Calculated properties

| Crystal | Space group | Case | Theory | Remark | Result | measured |
|---|---|---|---|---|---|---|
| Be1 Mg3 S2 Se2 | R3m, #160 | - | GW (G₀W₀@r²SCAN) | - | calculated Eg^dir 4.554 eV | - |
| V6CoPd | Pm-3 | - | SevenNet-l3i5 (machine-learned potential) | - | G_VRH 56.81 GPa; aggregate Young's modulus Y (VRH) 156.8 GPa; stiffness matrix element C11 299.8 GPa; stiffness matrix element C12 175.7 GPa; stiffness matrix element C44 53.56 GPa; Poisson's ratio from the Hill-averaged bulk and shear moduli 0.380 | - |
| silica (SiO2) | I4_1/amd, #141 | +1% uniaxial strain along [100], other dimensions held | DFT-PBEsol | without LO-TO splitting | top zone-centre optical mode 1226 cm^-1 | unstrained SiO2 (P42/mnm): highest zone-centre phonon 966.2 cm⁻¹ (Raman) |
| Mo2 Se4 Te2 W1 | P3m1, #156 | - | rev-vdW-DF2 | doubtful | average electron effective mass 0.74 mₑ | - |
| Cd2 Mg4 Se3 Te3 | P3m1, #156 | - | DFT-r2SCAN | - | lowest optical-branch frequency at the BZ center (negative for an imaginary mode) 21.09 cm^-1 | - |
| Y3C | R-3m | at 1 GPa | MACE-MPA-0 (machine-learned potential) | - | cell volume per atom 25.5 Å^3/atom | - |
| Al2 As1 Ga3 P4 | R3m, #160 | - | DFT-PBEsol | - | harmonic average of the effective mass of holes over crystal directions 0.234 mₑ | - |
| Ta2Cr2AlC3 | P63/mmc | -1% biaxial strain in the (0001) plane | MGGAC | - | average DOS within approximately ±0.4 eV of the Fermi level 0.213 states/eV per atom; spin polarization near the Fermi level -0.71 %; max. atomic spin moment ms 1.852 μB | - |
| palmierite-type Ba3P2O8 | - | - | DFT-r2SCAN | - | calculated VBM–CBM gap 5.97 eV | - |
| Al1 As3 Ga2 In3 Sb3 | P31m, #157 | - | PET-MAD-S 1.6 (machine-learned potential) | - | G_VRH 27.38 GPa; aggregate Young's modulus Y (VRH) 69.92 GPa; stiffness matrix element C11 91.87 GPa; stiffness matrix element C12 37.74 GPa; stiffness matrix element C13 25.09 GPa; stiffness matrix element C33 111.0 GPa | - |
| Cd4 Se4 Sn1 Te1 | R3m, #160 | +2.4% biaxial strain in the (0001) plane, other dimensions held | DFT-r2SCAN | - | calculated VBM–CBM gap 0.00 eV | - |
| Cl4 Ga1 Hg1 | P-1, #2 | - | DD-PBE0 | - | calculated VBM–CBM gap 5.06 eV | - |